First-principles data

Within PET-OMat-S (machine-learned potential), CaNiAuSi2 (calcium nickel gold silicide) in I-4m2 (remark: without LO-TO splitting) is found to have an ω_max(Γ) of 403 cm⁻¹.
Within N12, AlIn2P2As in P3m1 ((0001) plane strained biaxially by +0.5%) is found to have a V/N of 24 Å³ per atom.
Sr5BaSi2O10 in Fmm2 ((001) plane strained biaxially by -3.6%) was studied in GGA-PBEsol (remark: without LO-TO splitting), where its ω_max(Γ) equals 938 cm⁻¹.
Within GGA-PBEsol, V in Im-3m (+1.5% uniaxial strain along [111], other dimensions held) is found to have an ab-plane electron-phonon resistivity at room temperature of 26.00 μΩ-cm, a phonon-limited resistivity along the c axis at room temperature of 25.75 μΩ-cm, an electron-phonon mass enhancement parameter λ of 1.682 and an average distance an electron travels between collisions at room temperature of 1.512 nm. In experiments on unstrained V (Im-3m), the resistivity is 19.9 μΩ cm (293 K), the resistivity is 19.7 μΩ cm (293 K) and the electron–phonon coupling constant is 0.6 (empirical, from tunnelling, Tc and specific heat).
intermetallic CaTaIr2Al in I-4m2 (in the unit cell of CaZrIr2Al) was studied in WC, where its N(E) within ~0.2 eV of EF equals 0.652 states/eV per atom.
Within r2SCAN+D4, 3C-Ag is found to have a V/N of 17 Å³ per atom. In experiments on it, the volume is 16.87 Å³/atom (diffraction).
In4Ga3AlP8 (indium gallium aluminum phosphide) in P-4m2 was studied in PET-OMat-S (machine-learned potential), where its bulk elastic modulus equals 68 GPa.
Ba2SeH2 in I4/mmm ((100) plane strained biaxially by -0.5%) was studied in GGA-PBEsol (remark: without LO-TO splitting), where its ω_max(Γ) equals 861 cm⁻¹.
Within GGA-PBEsol, Ba2PoTe in P4/mmm is found to have a V/N of 43 Å³ per atom.
Ba2CuAuO4 (barium copper gold oxide) in P4/mmm ((100) plane strained biaxially by -3%) was studied in GGA-PBEsol, where its V/N equals 16 Å³ per atom.
In5As4Sb in R3m (uniaxial [11-20] strain of +1.5%) was studied in DFT-LDA, where its energy difference ΔE with respect to the unstrained lattice equals 1.236 meV atom⁻¹ and its uniaxial stress (tension positive) equals 0.978 GPa.
Br2ICl in C2/m was studied in DFT-LDA, where its bulk elastic modulus equals 17 GPa.
intermetallic Pt3Rh in Pm-3m was studied in GGA-PBEsol, where its V/N equals 15 Å³ per atom.
intermetallic HfCo2Al in I4/mmm was studied in GGA-PBEsol, where its net spin moment equals 0.2 μB/atom. Experimentally, HfCo2Al (Fm-3m) has a saturation moment per atom of 0.205 μB.
Within r2SCAN+D3(BJ), GaInS2Se in Cmc21 (uniaxial [010] strain of -0.75%) is found to have a lattice constant a of 3.851 Å, a length of lattice vector b of 19.39 Å, a c of 6.215 Å, a mass per unit volume of 4.691 g/cc, an average nearest-neighbor distance of 2.352 Å and a minimum distance from S to its nearest neighbors of 2.230 Å.
SrO3 in Aea2 (+4.5% shear strain between [100] and [010]) was studied in GGA-PBEsol, where its energy difference ΔE with respect to the unstrained lattice equals 2.822 meV atom⁻¹ and its shear component of the stress tensor equals 1.434 GPa.
La2Ge2Se in R-3m (+2.25% shear strain between [0001] and [11-20]) was studied in DFT-LDA, where its lowest optical phonon frequency at Γ (imaginary shown as negative) equals 93.23 cm⁻¹.
MnAg2AuS4 (manganese silver gold sulfide) in I-42m ((001) plane strained biaxially by -0.5%) was studied in PBEsol+DMFT, where its calculated VBM–CBM gap equals 0.0 eV.
InGaPSb in Pmm2 was studied in SCAN0, where its calculated smallest direct gap equals 1.386 eV.
Within rMS-RPBEl, VTaCSi in P-3m1 is found to have an enthalpy of formation of -0.5 eV/atom.
Within GGA-PBEsol, intermetallic MoNiCuAl in F-43m is found to have a N(E) within ~0.2 eV of EF of 1.157 states/eV per atom, a Fermi velocity averaged over the Fermi surface of 2.154 10⁵ m/s, a degree of spin polarisation around EF of 25.28 %, a G_VRH of 30.87 GPa, a VRH Young's modulus of 87.88 GPa and a single-crystal elastic constant C11 of 194.0 GPa.
CaInVF6 in P312 was studied in GGA-PBEsol, where its lowest optical phonon frequency at Γ (imaginary shown as negative) equals 50.09 cm⁻¹.
SiO2 in P6322 (uniaxial [0001] strain of +0.8%) was studied in non-SCC DFTB (tight binding), where its energy difference ΔE with respect to the unstrained lattice equals 0.656 meV atom⁻¹ and its uniaxial stress (tension positive) equals 1.805 GPa.
Within r²SCAN, Sc2BaSnO6 in R3 is found to have a V/N of 13 Å³ per atom.
Within HSE, Ca2AuN (calcium gold nitride) in R-3m is found to have an enthalpy of formation of -0.7 eV/atom.
HfMoGe (hafnium molybdenum germanide) in Pnma ((010) plane strained biaxially by +1%) was studied in r²SCAN, where its lattice constant a equals 7.049 Å, its length of lattice vector b equals 3.492 Å, its c equals 8.399 Å, its mass per unit volume equals 11.15 g/cc, its average nearest-neighbor distance equals 2.628 Å and its minimum distance from Mo to its nearest neighbors equals 2.562 Å.
Within optB86b-vdW, intermetallic VWPd2 in Cmmm is found to have a N(E) within ~0.2 eV of EF of 0.911 states/eV per atom and a Fermi velocity averaged over the Fermi surface of 3.529 10⁵ m/s.
Ti2VSi3 in Amm2 (-1.6% biaxial strain in the (100) plane) was studied in DFT-LDA, where its N(E) within ~0.2 eV of EF equals 0.612 states/eV per atom.
intermetallic LaAg3Ga in I4mm was studied in optB86b-vdW (remark: doubtful: it includes the strain energy of another functional's geometry), where its enthalpy of formation equals -0.3 eV/atom.
Within rev-vdW-DF2, PdPtS4Cl4 in P-1 is found to have a bulk elastic modulus of 37 GPa.
Sc4TiVNi6 in C2/m (at 5 GPa) was studied in GGA-PBEsol, where its lowest optical phonon frequency at Γ (imaginary shown as negative) equals 34.71 cm⁻¹.
Within MACE-MPA-0 (machine-learned potential), BaO3 (barium oxide) in Aea2 (pressure: 10 GPa) (remark: doubtful: it relaxed to a cell whose proportions differ from the given one's by over 8%) is found to have a V/N of 15 Å³ per atom.